Simulation summary

According to r2SCAN meta-GGA, FeCo2Ga3 (P4/mmm) (remark: doubtful: it relaxed to a cell whose proportions differ from the given one's by over 8%) has a density of electronic states g(E) within roughly 0.2 eV on either side of the Fermi level of 0.456 states/eV per atom, a spin polarisation of the electronic states near the Fermi level of -46.98 %, a polycrystalline shear modulus in the Voigt-Reuss-Hill approximation of 65.73 GPa, a VRH-averaged elastic modulus E of 168.1 GPa, a second-order elastic constant C11 of 173.1 GPa and a second-order elastic constant C12 of 97.35 GPa.
At the WC level, MoNi4Cu (I422) shows a density of electronic states g(E) within roughly 0.2 eV on either side of the Fermi level of 0.991 states/eV per atom.
At the vdW-DF3-opt2 level, PdCdIn4 (P4/mmm) shows a density of electronic states g(E) within roughly 0.2 eV on either side of the Fermi level of 0.377 states/eV per atom.
At the rSCAN level, chromium(III) nitride (CrN) (P6_3/mmc) shows a density of electronic states g(E) within roughly 0.2 eV on either side of the Fermi level of 0.663 states/eV per atom.
At the optB88-vdW level, WTa2VC3 (R3m) shows a density of electronic states g(E) within roughly 0.2 eV on either side of the Fermi level of 0.429 states/eV per atom.
According to SCAN, Ta3Pd (Cmmm) (at a pressure of 12 GPa) has a density of electronic states g(E) within roughly 0.2 eV on either side of the Fermi level of 0.836 states/eV per atom and an average electron speed at the Fermi level of 4.582 10⁵ m/s.
At the BEEF-vdW level, BaMg2LaCu (P4/mmm) shows a density of electronic states g(E) within roughly 0.2 eV on either side of the Fermi level of 1.027 states/eV per atom.
According to r2SCAN meta-GGA, Rh (Fm-3m) (+2% uniaxial strain along [110]) has a density of electronic states g(E) within roughly 0.2 eV on either side of the Fermi level of 1.293 states/eV per atom, an average electron speed at the Fermi level of 6.158 10⁵ m/s, an E_strain of 7.150 meV atom⁻¹ and a uniaxial stress (tension positive) of 7.888 GPa.
At the HSE06 hybrid DFT level, Nb2Re7 (P-3m1) shows a density of electronic states g(E) within roughly 0.2 eV on either side of the Fermi level of 0.590 states/eV per atom.
At the WC level, V2Pd3Pt3 (Fmmm) shows a density of electronic states g(E) within roughly 0.2 eV on either side of the Fermi level of 1.144 states/eV per atom, a spin polarisation of the electronic states near the Fermi level of 80.83 % and a maximum spin magnetic moment on a single atom of 1.342 μ_B.
At the DFT-LDA level, Nb3B4 (Immm) ((100) biaxial strain, ε = +1%) shows a density of electronic states g(E) within roughly 0.2 eV on either side of the Fermi level of 0.292 states/eV per atom, an E_strain of 4.023 meV atom⁻¹ and a mean in-plane stress σ∥ (positive = tensile) of 6.162 GPa.
At the optB88-vdW level, Rb2LiCdF6 (Fm-3m) ((001) biaxial strain, ε = +1%) shows a density of electronic states g(E) within roughly 0.2 eV on either side of the Fermi level of 0.878 states/eV per atom, an E_strain of 0.816 meV atom⁻¹ and a mean in-plane stress σ∥ (positive = tensile) of 0.667 GPa.
At the TM level, TiB4 (Immm) shows a density of electronic states g(E) within roughly 0.2 eV on either side of the Fermi level of 0.275 states/eV per atom.
According to r2SCAN meta-GGA, TaNbCo2Al4 (P-4m2) has a density of electronic states g(E) within roughly 0.2 eV on either side of the Fermi level of 0.496 states/eV per atom.
According to HSE06 hybrid DFT, MgLa2Cu3Al4 (P-4m2) ((100) biaxial strain, ε = -1.2%) has a density of electronic states g(E) within roughly 0.2 eV on either side of the Fermi level of 0.508 states/eV per atom.
At the vdW-DF3-opt2 level, SnGe3 (R3m) shows a density of electronic states g(E) within roughly 0.2 eV on either side of the Fermi level of 0.069 states/eV per atom.
At the r2SCAN meta-GGA level, TaAu5 (P4/mmm) (uniaxial [100] strain of -1.5%) shows a density of electronic states g(E) within roughly 0.2 eV on either side of the Fermi level of 0.436 states/eV per atom, an E_strain of 1.385 meV atom⁻¹ and a uniaxial stress (tension positive) of -1.416 GPa.
At the HSE06 hybrid DFT level, Ag3BiSe4 (C2/m) shows a density of electronic states g(E) within roughly 0.2 eV on either side of the Fermi level of 0.302 states/eV per atom.
According to r2SCAN meta-GGA, SrPtSn2Ge (I4mm) (lattice parameters set to SrNiSn2Ge values) has a density of electronic states g(E) within roughly 0.2 eV on either side of the Fermi level of 0.243 states/eV per atom, a polycrystalline shear modulus in the Voigt-Reuss-Hill approximation of 37.51 GPa, a VRH-averaged elastic modulus E of 100.3 GPa, a second-order elastic constant C11 of 150.7 GPa, a second-order elastic constant C12 of 65.77 GPa and a second-order elastic constant C13 of 85.70 GPa.
According to optB88-vdW, Sc4BiTeSeS (P2/m) has a density of electronic states g(E) within roughly 0.2 eV on either side of the Fermi level of 0.539 states/eV per atom.
According to DFT-LDA, YMnFeGe2 (I-4m2) ((001) plane strained biaxially by +1.5%, remaining dimensions unchanged) has a density of electronic states g(E) within roughly 0.2 eV on either side of the Fermi level of 0.509 states/eV per atom, a spin polarisation of the electronic states near the Fermi level of -15.99 %, a maximum spin magnetic moment on a single atom of 2.159 μ_B, a MAE per atom (> 0 for easy axis) of 0.091 meV atom⁻¹, a volumetric magnetocrystalline anisotropy Kmc (positive for easy axis, negative for easy plane) of 0.924 MJ/m³ and a M_orb for the most magnetic atomic species of 0.029 μ_B.
At the vdW-DF-cx level, CaAgBi2 (P4/nmm) shows a density of electronic states g(E) within roughly 0.2 eV on either side of the Fermi level of 0.487 states/eV per atom.
At the LAK level, Nb2MoIr (P4/mmm) shows a density of electronic states g(E) within roughly 0.2 eV on either side of the Fermi level of 0.698 states/eV per atom and an average electron speed at the Fermi level of 4.334 10⁵ m/s.
At the HSE06 hybrid DFT level, Ni2CuAl3 (P3m1) shows a density of electronic states g(E) within roughly 0.2 eV on either side of the Fermi level of 0.271 states/eV per atom.
According to HSE06 hybrid DFT, Ir3Pt2Al5 (P4/mmm) ((001) biaxial strain, ε = +1%) has a density of electronic states g(E) within roughly 0.2 eV on either side of the Fermi level of 0.179 states/eV per atom.
According to DFT-LDA, Co2CuAl3 (P4/mmm) ((100) biaxial strain, ε = -0.75%) has a density of electronic states g(E) within roughly 0.2 eV on either side of the Fermi level of 0.418 states/eV per atom, an E_strain of 1.180 meV atom⁻¹ and a mean in-plane stress σ∥ (positive = tensile) of -2.183 GPa.
According to DFT-LDA, anti-CdI2-type dititanium monoxide (uniaxial [0001] strain of +1%) has a density of electronic states g(E) within roughly 0.2 eV on either side of the Fermi level of 0.372 states/eV per atom and an average electron speed at the Fermi level of 3.763 10⁵ m/s.
According to DFT (PBEsol), VFe2Pd6 (Fmmm) (uniaxial [001] strain of -1%) (remark: doubtful) has a density of electronic states g(E) within roughly 0.2 eV on either side of the Fermi level of 0.791 states/eV per atom, a spin polarisation of the electronic states near the Fermi level of -46.43 %, a maximum spin magnetic moment on a single atom of 2.889 μ_B, an E_strain of 0.579 meV atom⁻¹ and a uniaxial stress (tension positive) of -1.350 GPa.
At the r2SCAN-L level, LaCoGe3 (I4mm) ((001) biaxial strain, ε = -1%) shows a density of electronic states g(E) within roughly 0.2 eV on either side of the Fermi level of 0.361 states/eV per atom.
According to DFT (PBEsol), Sr2CoWO6 (Fm-3m) has a density of electronic states g(E) within roughly 0.2 eV on either side of the Fermi level of 0.430 states/eV per atom, a spin polarisation of the electronic states near the Fermi level of -96.37 % and a maximum spin magnetic moment on a single atom of 2.591 μ_B. As measured, Sr2CoWO6 (P21/c) has an ordered moment of 2.35 μB (powder, for Co, 4 K, neutron diffraction).
At the vdW-DF-cx level, Lu4CO3 (Cmmm) ((001) biaxial strain, ε = -4.5%) shows a density of electronic states g(E) within roughly 0.2 eV on either side of the Fermi level of 0.239 states/eV per atom.
At the DFT (PBEsol) level, CrFe3S4 (P-43m) (remark: doubtful) shows a density of electronic states g(E) within roughly 0.2 eV on either side of the Fermi level of 0.803 states/eV per atom.